Computed values

| Compound | Symmetry | System | Method | Remark | Enthalpy of formation [eV/atom] | expt. |
|---|---|---|---|---|---|---|
| TiNbO4 | P-421m | - | DFT (PBE) | doubtful: it includes the strain energy of another functional's geometry | -2.78 | - |
| Al3Ir2Co | P-3m1 | - | DFT (PBEsol) | - | -0.84 | - |
| Bi2AuAgBa2 | P-6m2 | - | DFT (PBE) | - | -0.75 | - |
| ordered ScIn0.5Ga0.5O3 | R3 | - | rVV10 | - | -2.76 | - |
| Bi2Ni2HfSr | R3m | - | DFT (PBEsol) | - | -0.45 | - |
| MnFe2Ni3 | Pmmm | - | DFT (PBEsol) | - | -0.01 | - |
| marcasite iron ditelluride | - | - | DFT-LDA | - | -0.16 | formation enthalpy = -17.2 kcal/mol (298 K) |
| ordered Hf0.5Ti0.5O2 | I41/a | - | SevenNet-0 (machine-learned potential) | - | -3.31 | HfTiO4 (orthorhombic alpha-PbO2 type, disordered, Pbcn): formation enthalpy = -2034 kJ/mol (powder, 298 K, oxide-melt solution calorimetry with tabulated oxide enthalpies) |
| Cu2Sb2Se5 | P-3m1 | sheet, 1L nanosheet | PBE+D3(BJ) | - | -0.10 | - |
| ScGaO3 | C2/m | - | MACE-MPA-0+D3(BJ) (machine-learned potential) | - | -2.94 | - |
| GaIn2Sb3 | Imm2 | - | DFT (PBEsol) | - | -0.08 | - |
| GaAl7 | R-3m | - | PET-MAD-S 1.6 (machine-learned potential) | - | 0.02 | - |
| TiSe2O6 | P21/c | - | r2SCAN+rVV10 | doubtful: it includes the strain energy of another functional's geometry | -1.71 | - |
| In4AlAs4Sb | I-4 | - | PET-OMAD-S (machine-learned potential) | - | -0.21 | - |
| Pt5Ni3GeSi7 | Pm | - | r2SCAN meta-GGA | - | -0.58 | - |
| Al5InN3P3 | P31m | - | DFT (PBE) | - | -0.48 | - |
| Si5CGe4 | Imm2 | - | DFT (PBE) | doubtful: it includes the strain energy of another functional's geometry | 0.16 | - |
| NiRuSi2 | P21 | - | MACE-MPA-0+D3(BJ) (machine-learned potential) | - | -0.68 | - |
| GaTlSeTe | R3m | - | PBE+D3(BJ) | - | -0.20 | - |
| ordered Na0.75Li0.25NbO3 | C2 | - | DFT (PBEsol) | - | -2.53 | - |
| SbSeI | Pnma | - | TPSS | doubtful: it includes the strain energy of another functional's geometry | -0.38 | formation enthalpy = -77.31 kJ/mol, or -0.2671 eV/atom (powder, 298 K, electromotive force) |
| Al4ZrBaSi2Ge2 | P2/m | - | RPBE | doubtful: it includes the strain energy of another functional's geometry | -0.17 | - |
| SnAgAu2 | P-6m2 | - | PBE+D3(BJ) | doubtful: it includes the strain energy of another functional's geometry | 0.07 | - |
| Al3GaTe4 | I-42m | - | AM05 | - | -0.08 | - |
| In2Ga2AlSb5 | Cm | - | TPSS | doubtful: it includes the strain energy of another functional's geometry | -0.10 | - |
| ordered In0.2Ga0.2Al0.6As | Cm | - | DFT (PBE) | doubtful: it includes the strain energy of another functional's geometry | -0.39 | - |
| ordered MgTe0.375S0.125Se0.5 | R-3m | - | PET-OMAD-S (machine-learned potential) | - | -1.08 | - |
| Nb4C3N | Pm-3m | - | DFT (PBE) | - | -0.79 | - |
| Cu2TiCr3S8 | R-3m | - | DFT (PBEsol) | - | -0.81 | - |
| SnZnBr6 | R3 | - | PBE+D3(BJ) | - | -0.94 | - |
| Re3Al | Fm-3m | - | DFT-LDA | - | 0.01 | - |
| Ti8AlVC3N3 | P3m1 | - | DFT (PBEsol) | doubtful: it includes the strain energy of another functional's geometry | -1.14 | - |